Benchmark for C6H5Cl2NaO4S (P21/c)

Volume. Calculations give 12.38 Å³/atom with r²SCAN+rVV10. Experiment gives 12.75 Å³/atom (100 K, diffraction).